DFT results

r²SCAN gives intermetallic LiCa4In3 (space group #166) a phonon-limited resistivity at 300 K along the best direction in r2SCAN of 38.63 μΩ cm. r²SCAN predicts that potassium titanium oxide (K6Ti2O7) (space group #14) has a shear modulus of 18 GPa and a Young's modulus of 47 GPa. Measurements on GaInO3 (P63/mmc) find a volume of 11.42 Å³/atom (diffraction). r²SCAN+rVV10 gives hexagonal GaInO3 a volume of 11.4 Å³ per atom. r²SCAN, for the best-conducting or the mean polarisation predicts that yttrium silicide (YSi2) (space group #191) has an energy of the lowest plasmon for the best-conducting or the mean polarisation of 15.82 eV.